Computed values

monoclinic La3YFe4O12 (space group Pm, monoclinic) by r2SCAN+U (remark: without LO-TO splitting) → highest Γ-point phonon frequency 660 cm⁻¹
monoclinic V5Te4 (space group C2/m, monoclinic) by DFT-r2SCAN → single-axis rms displacement u_rms (V, 298 K) 0.080 Å, single-axis rms displacement u_rms (Te, 298 K) 0.081 Å
double perovskite La2MgHfO6, at 300 K by DFT-r2SCAN → frequency below which phonons contribute 50% of κL 48 cm⁻¹, frequency below which phonons contribute 90% of κL 151 cm⁻¹
dipotassium rhodizonate (KC3O3), electrons by HSE06+SOC → thermopower at 900 K for a doping level of 1e+18 cm⁻³ -796 uV/K, thermopower at 900 K for a doping level of 1e+19 cm⁻³ -598 uV/K, thermopower at 900 K for a doping level of 1e+20 cm⁻³ -400 uV/K, thermopower at 900 K for a doping level of 1e+21 cm⁻³ -202 uV/K
cubic VWMo2 (space group Fm-3m, cubic) by PBEsol+SOC → phonon cutoff energy 36 meV
orthorhombic CaZr2IrO8 (space group Cmmm, orthorhombic) by r2SCAN and HSE06 → highest polar LO phonon frequency 805 cm⁻¹
famatinite Cu3SbS4 by DFT-r2SCAN → atomic volume 19.4 A^3/atom [observed: volume = 19.55 Å³/atom (diffraction)]
Ba6Re2ON6 (space group R-3), at 300 K by DFT-r2SCAN → third-order anharmonic force in classically sampled thermal configurations as a percent of the harmonic force 24, four-phonon scattering as a percentage of all scattering of heat-carrying phonons 9, off-diagonal contribution to lattice thermal conductivity in percent 11
Ti2Ni2SnSb (space group I-42d), at 300 K by DFT-r2SCAN (remark: metallic, and in good metals electrons carry most of the heat; the lattice part leaves out scattering by electrons, so may be too high) → phonon thermal conductivity 12 W/(m K), lattice contribution to thermal conductivity in the isotopically pure limit 13 W/(m K), lattice contribution to the thermal conductivity with 100 nm grains 7.0 W/(m K), lattice thermal diffusivity αL 5.5 mm²/s, constant-volume volumetric heat capacity ρc_v 2.25 MJ/(m³ K), specific-heat-weighted anharmonic phonon linewidth in percent of frequency 0.69
monoclinic GaAl2As3 (space group Cc, monoclinic), at 300 K by DFT-r2SCAN → frequency at which the normalised accumulated lattice thermal conductivity for 100 nm crystallites reaches 50% 83 cm⁻¹, frequency at which the normalised accumulated lattice thermal conductivity for 100 nm crystallites reaches 90% 168 cm⁻¹
monoclinic SnGeO3 (space group P2_1/c, monoclinic), holes by HSE06+SOC → largest ratio of power factor to scattering time at 300 K 7.4 ×10¹⁰ W/(m K² s), largest ratio of power factor to scattering time at 600 K 16 ×10¹⁰ W/(m K² s), largest ratio of power factor to scattering time at 900 K 22 ×10¹⁰ W/(m K² s)
monoclinic K3Gd(PO4)2 (space group P2_1/m, monoclinic), at 300 K by DFT-r2SCAN → frequency at which the normalised accumulated lattice thermal conductivity for 100 nm crystallites reaches 50% 54 cm⁻¹, frequency at which the normalised accumulated lattice thermal conductivity for 100 nm crystallites reaches 90% 194 cm⁻¹
MgZnSi2As4 (space group I-4), electrons by r2SCAN+SOC → thermopower at 600 K for a doping level of 1e+18 cm⁻³ -556 uV/K, thermopower at 600 K for a doping level of 1e+19 cm⁻³ -364 uV/K, thermopower at 600 K for a doping level of 1e+20 cm⁻³ -199 uV/K, thermopower at 600 K for a doping level of 1e+21 cm⁻³ -79 uV/K
orthorhombic ZnCoSnO4 (space group Imma, orthorhombic), at 300 K by r2SCAN+U → frequency below which phonons contribute 50% of κL 61 cm⁻¹, frequency below which phonons contribute 90% of κL 130 cm⁻¹
NiUO4 (space group Imma) by r2SCAN+U → phonon free energy Fph(50 K) 60 meV per atom, phonon free energy Fph(100 K) 58 meV per atom, phonon free energy Fph(200 K) 48 meV per atom, phonon free energy Fph(298 K) 30 meV per atom, phonon free energy Fph(600 K) -64 meV per atom, phonon free energy Fph(1000 K) -244 meV per atom
K3SiTe3 (space group C2/m), electrons by HSE06+SOC → thermopower at 900 K for a doping level of 1e+18 cm⁻³ -636 uV/K, thermopower at 900 K for a doping level of 1e+19 cm⁻³ -438 uV/K, thermopower at 900 K for a doping level of 1e+20 cm⁻³ -245 uV/K, thermopower at 900 K for a doping level of 1e+21 cm⁻³ -76 uV/K
tetragonal Ca4GeS5 (space group I4, tetragonal) by DFT-r2SCAN → highest polar LO phonon frequency 342 cm⁻¹
beta-HfNBr (space group R-3m) by r2SCAN+rVV10 → specific heat cv at 298 K 0.226 J/(g K)
YCuSe2 (space group C2/m) by DFT-r2SCAN → Fröhlich polaron constant α of conduction electrons 1.21, electron polaron binding energy 33 meV, polaron mass for electrons 1.2 m₀, Fröhlich coupling constant α for holes 0.951, hole polaron binding energy 26 meV, polaron mass for holes 0.68 m₀
trigonal BaInCrF6 (space group P3m1, trigonal) by r2SCAN+U → average self-force constant of Ba 69 N/m, average self-force constant of In 40 N/m, average self-force constant of Cr 455 N/m, average self-force constant of F 101 N/m
orthorhombic Ca2ZnHfS5 (space group Cmc2_1, orthorhombic), at 300 K by DFT-r2SCAN → lattice thermal conductivity along the a axis 2.7 W/(m K), lattice thermal conductivity along the b axis 0.98 W/(m K), phonon thermal conductivity parallel to c 0.78 W/(m K)
orthorhombic Cs2TiOF4 (space group Cmcm, orthorhombic) by DFT-r2SCAN → RMS atomic displacement (Cs, a axis, 298 K) 0.140 Å, rms displacement u_rms of Cs along [010] at T = 298 K 0.157 Å, u_rms of Cs along c at 298 K 0.149 Å, RMS atomic displacement (Ti, a axis, 298 K) 0.115 Å, rms displacement u_rms of Ti along [010] at T = 298 K 0.130 Å, u_rms of Ti along c at 298 K 0.127 Å
tetragonal MgNi2O4 (space group I4_1/amd, tetragonal), at 600 K by r2SCAN+U → third-order anharmonic force in classically sampled thermal configurations as a percent of the harmonic force 22, four-phonon scattering as a percentage of all scattering of heat-carrying phonons 5, off-diagonal contribution to lattice thermal conductivity in percent 7
tetragonal Hf2ZrNi4Bi4 (space group I-42m, tetragonal), electrons by r2SCAN+SOC (remark: The undoped crystal's own electrons and holes change the coefficient by 10 μV/K or more up to 10¹⁸ per cm³ at 600 K and up to 10¹⁹ at 900 K, and the second set's often at heavier doping and lower temperature too. Those values hang on the gap, and on giving electrons and holes the same relaxation time. HSE06 gives these bands a gap of 0.63 eV) → thermopower at 900 K for a doping level of 1e+18 cm⁻³ -152 uV/K, thermopower at 900 K for a doping level of 1e+19 cm⁻³ -325 uV/K, thermopower at 900 K for a doping level of 1e+20 cm⁻³ -322 uV/K, thermopower at 900 K for a doping level of 1e+21 cm⁻³ -151 uV/K
orthorhombic Bi12FeO20 (space group I222, orthorhombic), at 300 K by r2SCAN+U → median phonon MFP for thermal transport 8.4 nm, thermal-conductivity-weighted median phonon group velocity 1.5 km s⁻¹, median phonon lifetime (heat-carrying modes) 4.6 ps
rhombohedral YBiMg2O6 (space group R3, rhombohedral) by DFT-r2SCAN → ε∞ 4.19, lattice contribution to the static dielectric constant 8.40, optical refractive index 2.05, linear birefringence 0.053, sub-bandgap reflectance 0.118, electronic polarisability 15.0 Å³ per formula unit
rhombohedral K2Cd(SeO3)2 (space group R-3m, rhombohedral), electrons by r2SCAN+SOC → thermopower at 900 K for a doping level of 1e+18 cm⁻³ -704 uV/K, thermopower at 900 K for a doping level of 1e+19 cm⁻³ -507 uV/K, thermopower at 900 K for a doping level of 1e+20 cm⁻³ -317 uV/K, thermopower at 900 K for a doping level of 1e+21 cm⁻³ -161 uV/K
rhombohedral Nd(HCO2)3 (space group R3m, rhombohedral) by DFT-r2SCAN → most intense Raman peak 3039 cm⁻¹, area % of the strongest Raman peak 24, scattering efficiency per unit path length and solid angle of the strongest Raman peak 91 ×10⁻⁹ per cm per sr, total Raman scattering efficiency 390 ×10⁻⁹ per cm per sr, mean ε∞ 2.93
hexagonal BaIn2P2 (space group P6_3/mmc, hexagonal), at 600 K by r2SCAN+rVV10 → third-order anharmonic force in classically sampled thermal configurations as a percent of the harmonic force 26, four-phonon scattering as a percentage of all scattering of heat-carrying phonons 15, off-diagonal contribution to lattice thermal conductivity in percent 3
AgFe(CO3)2 (space group R-3) by r2SCAN+U → atomic volume 10.9 A^3/atom
orthorhombic TiGe (space group Pnma, orthorhombic) by DFT-r2SCAN → phonon cutoff energy 38 meV
BaIrIn2 (space group Cmcm) by DFT-r2SCAN → electron-phonon resistivity at 300 K 36.0 μΩ-cm